First-principles data

| Formula | Space group | Case | Theory | Mean atomic volume [A^3/atom] | expt. |
|---|---|---|---|---|---|
| CuLa2Si | #38 | - | PBEsol+D3(BJ) | 23 | - |
| AuCu7 | #225 | - | EAM (force field) | 13 | - |
| BaBi2Na4 | #166 | - | vdW-DF-cx | 33 | - |
| In2O3 | P63/mmc | - | GGA-PBEsol | 13 | In2O3 (R-3c): volume = 12.61 Å³/atom (diffraction) |
| AlBiGaSb | #9 | - | GGA-PBEsol | 30 | - |
| GaN6Sc2Y3 | #123 | - | PET-MAD-S 1.6 (machine-learned potential) | 13 | - |
| Al3Ga2Sb5 | #8 | - | HSE | 29 | - |
| B3InP4 | #160 | P = 10 GPa | HSE12 | 13 | - |
| Cd2S2Te3Zn3 | #160 | P = 1 GPa | GGA-PBEsol | 26 | - |
| Ga2InSbTe6 | #8 | - | rVV10 | 32 | - |
| AgCd2GaTe4 | #121 | - | r²SCAN | 33 | - |
| BrI4Li5 | #139 | - | GGA-PBEsol | 25 | - |
| BaCoPtP2 | I-4m2 | - | GGA-PBEsol | 19 | - |
| AlIrLiTa | #216 | - | PBEsol+D3(BJ)-ATM | 14 | - |
| Ba2H2Se | #164 | - | r²SCAN | 27 | - |
| Ag6Zn | #12 | - | r²SCAN | 17 | - |